Simulation summary

We ran PBE+U on rhombohedral GdNi3Al9 (R32) and found that its maximum atom-resolved spin moment is 6.930 Bohr magnetons.
When K2FeCoSe4 (C2) (+2.4% biaxial strain in the (001) plane) is calculated with PBE, the net magnetic moment μ is 0.13 μB/atom.
When cubic YP (Fm-3m) is calculated with PBEsol, the lattice constant a is 5.603 angstrom, the theoretical density is 4.528 g cm⁻³, the nearest-neighbor distance averaged over all atoms is 2.801 angstrom and the shortest interatomic distance involving Y is 2.801 angstrom. Measurements on YP (Fm-3m) find a = 5.662 Å (diffraction) and a density of 4.388 g/cm³ (X-ray).
We ran PBEsol on tetragonal Ba2TiRuO6 (P4/mmm) ((001) biaxial strain, ε = -1%) and found that its electronic density of states near the Fermi level (within about 0.2 eV) is 0.369 states/eV per atom, its near-E_F spin polarization is 10.96 %, its maximum atom-resolved spin moment is 0.188 Bohr magnetons, its E(ε) − E(0) is 3.314 meV atom⁻¹ and its avg. in-plane stress (+ = tension) is -3.840 GPa.
We ran r²SCAN on tetragonal HfZr3O8 (P-4m2) and found that its formation energy from the elements is -3.80 eV/atom.
We ran r²SCAN on tetragonal TaSbO5 (I4mm) (remark: without LO-TO splitting) and found that its highest phonon wavenumber at q = 0 (without LO–TO splitting) is 1021 cm⁻¹.
We ran SevenNet-l3i5 (machine-learned potential) on orthorhombic CsLaZr2O6 (Amm2) (uniaxial strain ε = -3% along [010]) and found that its V/N is 15.0 Å³/atom.
We ran PBEsol on Mg2CoZnO4 (P4mm) (remark: not the ground state) and found that its electronic density of states near the Fermi level (within about 0.2 eV) is 0.510 states/eV per atom, its near-E_F spin polarization is -87.43 % and its maximum atom-resolved spin moment is 2.502 Bohr magnetons.